Computed values

Within phonons at Γ and the response to a field (r²SCAN+rVV10), B3 beryllium telluride is found to have a static permittivity, as AMSET was given it of 8.1 and a polar phonon's effective energy of 62 meV.

cubic Laves phase MgZn2 was studied in Meep, on r²SCAN, where its contrast of the mask's dense lines equals 95.3 % and its mask's difference in best focus between two pitches equals 20.8 nm.

Y2ZnO2 [I4/mmm] was studied in r²SCAN with the coupling to phonons, where its Sommerfeld coefficient γ in r2SCAN, with any correction for spin-orbit coupling equals 3.22 mJ/(mol K²).

The (310) surface of Nb4CoSi [P4/mcc] (no spin) was studied in r²SCAN, where its work function equals 4.06 eV.

Within r²SCAN, Y5Mo2O12 [C2/m] is found to have a density of 5.50 g/cm³, an energy above competing phases of -34 meV/atom and a cohesive energy of 6.82 eV/atom.

LaAu3In4 [P4/mmm] (wavelength: 300, thickness: 10) was studied in GGA-PBEsol, where its least plasma energy over polarisations equals 3.72 eV, its ratio of the second-greatest to the greatest of the three principal plasma energies equals 1, its reflectance at 300 nm equals 49 %, its plasmonic quality −ε1/ε2 at 300 nm equals 0.54, its lightness L* equals 83 and its redness a* equals 0.00.

MnVO4 [Cmcm] (temperature: 300, grain: 50) was studied in Boltzmann equation in r²SCAN+U+rVV10, where its mean width of the phonons, as a share of their frequency, at 300 K by the Boltzmann equation in r2SCAN+U equals 2.65 % and its share of the lattice thermal conductivity that is tunnelling between modes at 300 K by the Boltzmann equation in r2SCAN+U equals 5.90 %.

CrVMoO7 [P-1] was studied in Boltzmann equation in r²SCAN+U, where its share of the lattice thermal conductivity that is tunnelling between modes in r2SCAN+U at 300 K equals 18.2 % and its mean width of the phonons, as a share of their frequency, in r2SCAN+U at 300 K equals 2.9 %.

Within r²SCAN, BaLa2ZnO5 [I4/mcm] is found to have a density of 6.74 g/cm³, an energy above competing phases of -18 meV/atom and a cohesive energy of 5.91 eV/atom.

La2GaP [Cmcm] was studied in r²SCAN, where its volume equals 28.6 Å³ per atom.

CdZn4Te5 [P3m1] was studied in HSE, where its net magnetic moment equals 0.00 μB per atom.

Experiment gives ZnSnO3 (R-3) an optical gap of 3.7 eV (at an unstated temperature, by optical absorption) and a band gap of 3.7 eV (powder, optical absorption). ilmenite-type zinc tin trioxide was studied in HSE, where its calculated least direct gap equals 3.23 eV and its calculated band gap with spin-orbit coupling equals 3.14 eV.

Within HSE, La2HfO5 [Pnma] is found to have a formation energy of -3.61 eV per atom.

Within r²SCAN+U, NdCrO3 [Pnma] (remark: 4f moments left out) is found to have a net magnetic moment of 0.00 μB per atom.

Mn2CrSbO6 [P21/c] was studied in HSE, where its calculated least direct gap equals 3.59 eV.

Within LAK, Cd2OTe [I-42d] is found to have a net magnetic moment of 0.00 μB per atom.

B [Pnnm] was studied in strained cells' levels (r²SCAN, without spin-orbit coupling), where its holes' deformation potential equals 3.1 eV.

spinel Y2CdSe4 was studied in r²SCAN+rVV10, where its volume equals 28.5 Å³ per atom.

Within r²SCAN, Ca3Nb2O8 [R-3m] is found to have a formation energy of -3.11 eV per atom.

Within r²SCAN+rVV10, Sc3Mg8 [R-3m] is found to have a density of 2.21 g/cm³, an energy above competing phases of 12 meV/atom, a cohesive energy of 2.49 eV/atom and a states at Fermi level of 0.56 per eV per atom.

La4Cu2O [C2/m] was studied in r²SCAN+rVV10 (remark: the magnetic order is undecided), where its net magnetic moment equals 0.05 μB per atom.

BaGdCl5 [C2/c] was studied in r²SCAN+rVV10, where its density equals 4.37 g/cm³, its energy above competing phases equals -6 meV/atom and its cohesive energy equals 4.72 eV/atom.

Within r²SCAN, RuTaO4 [Cmmm] (remark: the magnetic order is undecided) is found to have a largest atomic moment of 0.67 μB, a magnetisation of 0.18 T, a size of the spin polarisation at Fermi level of 80 % and a lead of parallel spins over the best other order of 1 meV per magnetic atom.

Within r²SCAN, a Nd2Zn15Ge2(01-11) slab [R-3m] is found to have a surface energy of 0.99 J/m².